First-principles data

- FePt3Ni2 [P4/mmm]: DFT (r2SCAN) density of states N(E) averaged over approximately EF ± 0.4 eV 0.926 states/eV per atom, spin polarization P close to the Fermi level -57.85 %, largest local spin magnetic moment μ_spin 3.204 μB
- TiTaNbC3 [I4mm], (110) surface, 4.4 Å film: DFT-PBE γ_surf 1.72 J m-2
- AlB2N2P [Imm2], neutral vacancy on the B sublattice (V_B) (next to 4 N), 30-atom simulation cell: DFT-PBEsol average outward movement of the atoms coordinating the defect site 0.388 Å, largest displacement magnitude among host-lattice atoms 0.443 Å
- Na6AuCuO4 [Cmmm], neutral vacancy on the Cu sublattice (V_Cu), 48-atom simulation cell: DFT-PBE average outward movement of the atoms coordinating the defect site 0.190 Å, largest displacement magnitude among host-lattice atoms 0.190 Å
- TaW (010) [Cmmm], slab thickness = 4.6 Å: DFT-PBE density of states N(E) averaged over approximately EF ± 0.2 eV 1.278 states/eV per atom
- ordered Si0.5Ge0.5O2 (110) [I41md], slab thickness = 6.5 Å: DFT-PBEsol ionization energy 8.51 eV
- lead selenide [Cmcm], 2D sheet, 2L: DFT (LDA) ionization energy 4.75 eV
- PdNb2Se3S3, 2D sheet: DFT-PBE (remark: doubtful) electron work function 5.17 eV
- gallium(II) sulfide [P-6m2], 2D sheet, 2L: PBE+D3(BJ) average nearest-neighbour interatomic distance 2.356 Å, thickness between the outermost atoms 12.39 Å, average interlayer spacing 7.727 Å
- ordered Sn0.5Ge0.5O2 (001) [I41/a], slab thickness = 10.9 Å: HSE06@PBE computed band gap 2.60 eV
- MgCd3S2Se2 [Cm]: DFT-PBEsol computed smallest valence-to-conduction band gap at the same k-point 1.096 eV
- rhombohedral perovskite LAO: DFT (r2SCAN) length of lattice vector a 5.364 Å, c 13.10 Å [measured: a = 3.791 Å (perovskite, 298 K, pseudo-cubic)]
- TaNbAsP (010) [Imm2], slab thickness = 6.8 Å: DFT-PBE density of states N(E) averaged over approximately EF ± 0.2 eV 0.592 states/eV per atom
- Al2O3 [R3m], (11-20) surface, 6.0 Å film: SCAN (remark: doubtful: it includes the strain energy of another functional's geometry) γ_surf 1.35 J m-2 [measured: Al2O3 (phase not stated): mean surface energy 0.905 J/m² (polycrystal)]
- CoCrS2Br2 [Pmm2], 2D sheet, number of layers: 1: HSE03 largest local spin magnetic moment μ_spin 2.806 μB
- OsRuAs4 [P2/m]: DFT-PBE minimum interatomic distance 2.463 Å
- Ga7FeSe8 [Cm], middle dopant pair: PBE+D3(BJ) (remark: doubtful: the moment doesn't fit the electron count, so bands are partly filled on this k-mesh) computed highest occupied to lowest unoccupied eigenvalue gap 0.000 eV
- hcp cadmium (10-11) [P63/mmc], slab thickness = 14.3 Å: DFT-PBE (remark: doubtful: the cells may differ in a second way, such as a distortion that only some of them made, so their differences needn't come from the stated change) density of states N(E) averaged over approximately EF ± 0.2 eV 0.315 states/eV per atom
- TaSTe [R3m], 2D sheet, 3L: PBE+D3(BJ) average nearest-neighbour interatomic distance 2.577 Å, thickness between the outermost atoms 16.18 Å, average interlayer spacing 6.399 Å
- Y2HfB6 [R-3m]: DFT (r2SCAN) density of states N(E) averaged over approximately EF ± 0.4 eV 0.249 states/eV per atom, G_VRH 189.3 GPa, VRH Young's modulus 428.7 GPa, maximum zone-centre vibrational frequency of the computational cell 741.3 1/cm, ΔE_mix vs. P6/mmm YB2 and P6/mmm HfB2 43.12 meV atom⁻¹, νH 0.132
- Mn5O8 [C2/m]: DFT-PBE largest local spin magnetic moment μ_spin 3.574 μB [measured: ordered moment 3.8 μB (for Mn, 9 K, neutron powder diffraction)]
- Pt2Al3 [P-3m1], neutral vacancy on the Al sublattice (V_Al) (6-fold site), 30-atom simulation cell: DFT-PBE (remark: doubtful) density of states N(E) averaged over approximately EF ± 0.4 eV 0.226 states/eV per atom
- demicheleite-(I) (bismuth sulfoiodide): r²SCAN+D3(BJ) computed maximum bandgap in the neighbourhood of the Fermi energy 2.146 eV, computed highest occupied to lowest unoccupied eigenvalue gap 2.146 eV [measured: band gap 1.59 eV]
- α-titanium [P63/mmc], substitutional In atom (In_Ti), 1 out of 36: DFT (r2SCAN) density of states N(E) averaged over approximately EF ± 0.4 eV 1.087 states/eV per atom
- alpha-tin (311), H-terminated 12.0 Å slab: r²SCAN+SOC electron affinity 4.32 eV
- Ge2SiP3 [Cm], sheet, 1 layer: HSE06@PBE electron affinity 3.56 eV
- MgHfSi2O7 [C2], Al substituting for Mg, 1 in 4: DFT (r2SCAN) (remark: doubtful: it includes the strain energy of another functional's geometry) substitution energy E_sub 3.04 eV
- alpha-SnSe [Pnma], sheet, 2 layers: hybrid DFT (HSE06) electron affinity 3.43 eV [measured: SnSe (orthorhombic (GeS-type, Pnma)): electron affinity 4.03 eV ((100) face, photoemission plus optical absorption)]
- Sn4Ge2SeTe5 [P3m1], In substituting for Sn (site 1 of 4), 1 in 12: DFT-PBEsol (remark: doubtful: it includes the strain energy of another functional's geometry) substitution energy E_sub 0.15 eV
- ordered GeS0.25Te0.75 [Pm], Bi dopant on a Te site (Bi_Te) (site 1 of 3), Bi doping level: 16.7%: DFT-PBEsol length of lattice vector a 4.191 Å, b-axis length 4.058 Å, c 11.82 Å, average distance from the dopant site to its 6 nearest neighbors 2.982 Å, volumetric strain based on volume per atom 0.725 %
- Rb2SbCl6 [Fm-3m]: SCAN density of states N(E) averaged over approximately EF ± 0.4 eV 0.256 states/eV per atom
- zinc-blende Si0.5Ge0.5 (110) [F-43m], H-terminated 5.9 Å slab: optB88-vdW (remark: doubtful: it includes the strain energy of another functional's geometry) surface energy referenced to the bulk and molecular H2 0.262 J m-2